Calculated properties

GeSi₅ (space group C2/m, No. 12), As substitutional on Si (site 4 of 5), x_As = 5% by GFN1-xTB (tight binding) -> calculated width of the largest electronic gap close to E_F 0.223 eV, calculated occupied-unoccupied gap 0.000 eV
Ga3AlAs4 (space group Amm2) by HSE06@PBE -> calculated width of the largest electronic gap close to E_F 1.372 eV, calculated occupied-unoccupied gap 1.372 eV [observed: Ga0.75Al0.25As (alloy, F-43m): band gap = 1.81 eV (film, 300 K, direct, reflectivity)]
Al₂PAs (space group P3m1, No. 156), neutral antisite P on the Al sublattice (next to 3 As and 1 P), biaxial ε_∥ = +1.2% on (0001), 36 atoms/cell by PBE (remark: doubtful) -> calculated width of the largest electronic gap close to E_F 0.573 eV
Ba2HfZrO6 (space group P4/mmm), neutral O vacancy (next to 2 Zr), 30-atom cell by HSE06@PBE -> calculated width of the largest electronic gap close to E_F 3.686 eV, calculated occupied-unoccupied gap 1.189 eV
1T-Li₂MnO₂, N substitutional on O, x_N = 25% by LAK -> calculated width of the largest electronic gap close to E_F 0.456 eV, calculated occupied-unoccupied gap 0.000 eV
SiGeO₄ (space group P1, No. 1), neutral O monovacancy (site 8 of 8), simulation box of 24 atoms by PBEsol (remark: doubtful) -> calculated width of the largest electronic gap close to E_F 3.551 eV, calculated occupied-unoccupied gap 3.551 eV
Cd₃S₂Se (space group P3m1, No. 156), neutral Cd interstitial, simulation box of 36 atoms by HSE06 -> calculated width of the largest electronic gap close to E_F 1.047 eV
B1 NaF by WC -> calculated width of the largest electronic gap close to E_F 6.265 eV, calculated occupied-unoccupied gap 6.265 eV [observed: band gap = 11.5 eV (approximate value)]
HfTi₃O₈ (space group C222, No. 21), neutral Ti interstitial, simulation box of 36 atoms by HSE03 -> calculated width of the largest electronic gap close to E_F 3.431 eV, calculated occupied-unoccupied gap 0.338 eV
La2PbSnO6 (space group R-3) by HSE06@PBE -> calculated width of the largest electronic gap close to E_F 3.732 eV, calculated occupied-unoccupied gap 3.732 eV
In2Ga2P3As (space group R3m), Cd substituting for In (next to 4 P), 1 in 8 by PBE -> calculated width of the largest electronic gap close to E_F 0.227 eV, calculated occupied-unoccupied gap 0.000 eV
In₂GaAlO₆ (space group R3, No. 146) by PBE -> calculated width of the largest electronic gap close to E_F 1.920 eV, calculated occupied-unoccupied gap 1.920 eV
Ga2TeSe (space group R3m), Cl substituting for Se, under -1.2% of biaxial strain in the (0001) plane (on the ordered crystal's own axes), 1 in 7 by r2SCAN+D3(BJ) -> calculated width of the largest electronic gap close to E_F 0.864 eV, calculated occupied-unoccupied gap 0.000 eV [observed: GaTe0.5Se0.5 (alloy, monoclinic, C2/m): band gap = 1.8 eV (nanostructure, photoluminescence)]
Ge5Si3 (space group P1), neutral Ge-on-Si antisite (site 2 of 3), 32-atom cell by GFN1-xTB (tight binding) -> calculated width of the largest electronic gap close to E_F 0.284 eV, calculated occupied-unoccupied gap 0.284 eV
Mg₂Zn₃O₅ (space group Imm2, No. 44), neutral O monovacancy (site 2 of 3), simulation box of 30 atoms by HSE06@PBE -> calculated width of the largest electronic gap close to E_F 2.602 eV, calculated occupied-unoccupied gap 2.602 eV [observed: Zn0.6Mg0.4O (alloy, wurtzite, P63mc): optical gap = 4.35 eV (film, 298 K, approximate, excitonic absorption edge, barrier layers, optical transmittance)]
GaAlSb2 (space group Pm), neutral Ga vacancy (site 1 of 3), 24-atom cell by mBJ -> calculated width of the largest electronic gap close to E_F 0.699 eV, calculated occupied-unoccupied gap 0.000 eV